PdPtNi2Si4 (space group P1), P1 order with 67% unlike pairs / MACE-MPA-0 (machine-learned potential) / v$_{t}$ (polycrystal) 2.931 km/s / Debye temperature from elastic constants 409.8 K
MgLaNO (space group Pca21) / PBEsol / v$_{t}$ (polycrystal) 2.714 km/s / Debye temperature from elastic constants 363.5 K
hexagonal Ni$_{5}$Fe (space group P$\bar{6}$2m, No. 189) / r2SCAN / v$_{t}$ (polycrystal) 3.146 km/s / Debye temperature from elastic constants 475.6 K
La4GeP2Se (space group Imma) / PET-OMat-S (machine-learned potential) / v$_{t}$ (polycrystal) 2.470 km/s / Debye temperature from elastic constants 267.7 K
AsInO3 (space group Pnma) / r2SCAN / v$_{t}$ (polycrystal) 3.112 km/s / Debye temperature from elastic constants 444.6 K
trigonal CuGeF$_{6}$ (space group P3, No. 143) / SevenNet-0 (machine-learned potential) / v$_{t}$ (polycrystal) 1.943 km/s / Debye temperature from elastic constants 275.1 K
tetragonal PdIrMnTi (space group P4$_{2}$/mmc, No. 131) / PBEsol / v$_{t}$ (polycrystal) 2.819 km/s / Debye temperature from elastic constants 389.0 K
tetragonal Al$_{3}$Co$_{2}$Mn (space group I4/mmm, No. 139) / PBEsol / v$_{t}$ (polycrystal) 4.277 km/s / Debye temperature from elastic constants 623.8 K
KInAs (space group C2/m) / PBEsol / v$_{t}$ (polycrystal) 1.617 km/s / Debye temperature from elastic constants 172.5 K
monoclinic ordered Mg$_{0.25}$Zn$_{0.75}$Se (space group Cc, No. 9) / PET-OMAD-S (machine-learned potential) / v$_{t}$ (polycrystal) 2.161 km/s / Debye temperature from elastic constants 252.5 K
orthorhombic SnCdPb$_{2}$Te$_{4}$ (space group Imma, No. 74), ordered Imma structure with 62% unlike-atom pairs / PET-OMat-S (machine-learned potential) / v$_{t}$ (polycrystal) 1.555 km/s / Debye temperature from elastic constants 161.2 K
triclinic WTa$_{3}$B$_{4}$ (space group P$\bar{1}$, No. 2) / MACE-MPA-0 (machine-learned potential) / v$_{t}$ (polycrystal) 3.795 km/s / Debye temperature from elastic constants 562.4 K
monoclinic Cu$_{2}$NiTi (space group P2$_{1}$/m, No. 11) / PBEsol / v$_{t}$ (polycrystal) 2.501 km/s / Debye temperature from elastic constants 364.4 K
orthorhombic TaGe (space group Immm, No. 71) / r2SCAN / v$_{t}$ (polycrystal) 2.603 km/s / Debye temperature from elastic constants 334.0 K
Cs2YbBrCl3 (space group Cmme) / PBEsol / v$_{t}$ (polycrystal) 1.444 km/s / Debye temperature from elastic constants 146.2 K
monoclinic AlCsS$_{2}$ (space group C2/c, No. 15) / PBEsol / v$_{t}$ (polycrystal) 1.662 km/s / Debye temperature from elastic constants 177.4 K
Pt2GeSn (space group Fdd2) / PET-OMat-S (machine-learned potential) / v$_{t}$ (polycrystal) 1.760 km/s / Debye temperature from elastic constants 220.4 K
monoclinic HgCd$_{2}$S$_{2}$Te (space group Cm, No. 8) / r2SCAN / v$_{t}$ (polycrystal) 1.604 km/s / Debye temperature from elastic constants 175.9 K
monoclinic HgPbBaO$_{2}$I$_{2}$ (space group Cm, No. 8) / HSE06 / v$_{t}$ (polycrystal) 1.286 km/s / Debye temperature from elastic constants 140.3 K
hexagonal Sn$_{5}$GaMn$_{6}$Zr (space group P$\bar{6}$m2, No. 187) / r2SCAN / v$_{t}$ (polycrystal) 2.708 km/s / Debye temperature from elastic constants 336.8 K
rhombohedral ordered Sn$_{0.2}$Si$_{0.8}$C (space group R3m, No. 160) / GFN1-xTB (tight binding) / v$_{t}$ (polycrystal) 5.414 km/s / Debye temperature from elastic constants 789.0 K
orthorhombic scandium orthoniobate (ScNbO$_{4}$) (space group Cmmm, No. 65) / LDA / v$_{t}$ (polycrystal) 4.387 km/s / Debye temperature from elastic constants 647.7 K
Nb6PdGa (space group P-3) / MACE-MPA-0 (machine-learned potential) / v$_{t}$ (polycrystal) 2.752 km/s / Debye temperature from elastic constants 352.8 K
Co2AlSn (space group I4/mmm) / PET-OMat-S (machine-learned potential) / v$_{t}$ (polycrystal) 2.621 km/s / Debye temperature from elastic constants 366.1 K
KAuTeSe2 (space group C2/c) / PBEsol / v$_{t}$ (polycrystal) 1.148 km/s / Debye temperature from elastic constants 125.2 K
tetragonal GaBP$_{2}$ (space group P$\bar{4}$m2, No. 115) / optB88-vdW / v$_{t}$ (polycrystal) 4.661 km/s / Debye temperature from elastic constants 603.7 K
tetragonal CuPt$_{9}$Cr$_{2}$ (space group I4/mmm, No. 139), ordered I4/mmm structure with 67% unlike-atom pairs / MACE-MPA-0 (machine-learned potential) / v$_{t}$ (polycrystal) 2.303 km/s / Debye temperature from elastic constants 311.7 K
CZGS (Cu2ZnGeS4) (space group No. 40) / PET-MAD-S 1.6 (machine-learned potential) / v$_{t}$ (polycrystal) 2.724 km/s / Debye temperature from elastic constants 342.6 K [expt.: Cu2ZnGeS4 (I-42m): Debye temperature 340 K (polycrystal, from elastic constants, from ultrasonic pulse-echo speeds of sound)]
rhombohedral Al$_{7}$As$_{4}$Sb$_{3}$ (space group R3, No. 146) / r2SCAN / v$_{t}$ (polycrystal) 3.131 km/s / Debye temperature from elastic constants 351.6 K
tetragonal NiSr$_{2}$O$_{3}$F (space group P4/nmm, No. 129) / PBEsol / v$_{t}$ (polycrystal) 3.129 km/s / Debye temperature from elastic constants 441.9 K
orthorhombic ordered HfSi$_{0.5}$Ge$_{0.5}$O$_{4}$ (space group Cmmm, No. 65) / r2SCAN / v$_{t}$ (polycrystal) 4.190 km/s / Debye temperature from elastic constants 634.8 K
monoclinic CoFe$_{5}$MnGe (space group P2/m, No. 10), ordered P2/m structure with 32% unlike-atom pairs / SevenNet-0 (machine-learned potential) / v$_{t}$ (polycrystal) 2.159 km/s / Debye temperature from elastic constants 319.1 K